DFT results

According to DFT (PBEsol), Ba2HfPdO6 (Fm-3m) (remark: without LO-TO splitting) has an ω$_{max}$(Γ) of 767 1/cm.
According to DFT (r2SCAN), InSnSb (P3m1) (uniaxial strain ∥ [0001]: +1.5%) (remark: without LO-TO splitting) has an ω$_{max}$(Γ) of 127 1/cm.
At the rVV10 level, SnSeTe (P$\bar{3}$m1) (in the TiSeTe lattice) (remark: without LO-TO splitting) shows an ω$_{max}$(Γ) of 226 1/cm.
At the DFT (PBEsol) level, Cs2Al2P2S (C2/m) (+2% biaxial strain in the (001) plane) (remark: without LO-TO splitting) shows an ω$_{max}$(Γ) of 413 1/cm.
At the DFT (PBEsol) level, ordered Si$_{0.5}$Ge$_{0.5}$ (P$\bar{6}$m2) (remark: without LO-TO splitting) shows an ω$_{max}$(Γ) of 461 1/cm. Experiment gives Si0.5Ge0.5 (diamond-type random alloy, Fd-3m) a highest zone-centre phonon of 490 cm⁻¹ (film, 300 K, Raman scattering).
According to DFT (r2SCAN), MgCd$_7$SSe$_7$ (P3m1) (under biaxial strain of -1% in the (0001) plane) (remark: without LO-TO splitting) has an ω$_{max}$(Γ) of 310 1/cm.
At the DFT (PBEsol) level, ordered Mg$_{0.6}$Zn$_{0.4}$O (I4/mmm) (shear strain of +1.8% between the [001] and [100] directions) (remark: without LO-TO splitting) shows an ω$_{max}$(Γ) of 608 1/cm.
According to DFT (r2SCAN), CoPtCu$_{10}$ (C2/m) (under an applied pressure of 6 GPa) (remark: without LO-TO splitting) has an ω$_{max}$(Γ) of 279 1/cm.
At the hybrid DFT (HSE06) level, Y$_4$Au$_3$Li (P4/mmm) (under biaxial strain of +1.2% in the (001) plane) (remark: without LO-TO splitting) shows an ω$_{max}$(Γ) of 327 1/cm.
At the BEEF-vdW level, MgSc$_2$CSn (P4/mmm) (remark: without LO-TO splitting) shows an ω$_{max}$(Γ) of 577 1/cm.
According to DFT (PBEsol), ScAg$_2$Sb (P4/mmm) (remark: without LO-TO splitting) has an ω$_{max}$(Γ) of 245 1/cm.
According to PET-OMat-S (machine-learned potential), cubic antiperovskite Ca$_3$GeO (Pm$\bar{3}$m) (remark: without LO-TO splitting) has an ω$_{max}$(Γ) of 324 1/cm.
At the PBEsol+D3(BJ)-ATM level, CsAgMgTe$_2$ (I$\bar{4}$m2) (uniaxial strain ∥ [100]: +3%) (remark: without LO-TO splitting) shows an ω$_{max}$(Γ) of 258 1/cm.
At the DFT (r2SCAN) level, ordered Ge$_{0.8}$Si$_{0.2}$ (C2/m) (remark: without LO-TO splitting) shows an ω$_{max}$(Γ) of 397 1/cm.
At the DFT (r2SCAN) level, Ge$_5$SSe$_2$Te$_2$ (Cm) (remark: without LO-TO splitting) shows an ω$_{max}$(Γ) of 256 1/cm.
At the PET-OMat-S (machine-learned potential) level, MoNb2AlC2 (P3m1) (remark: without LO-TO splitting) shows an ω$_{max}$(Γ) of 602 1/cm.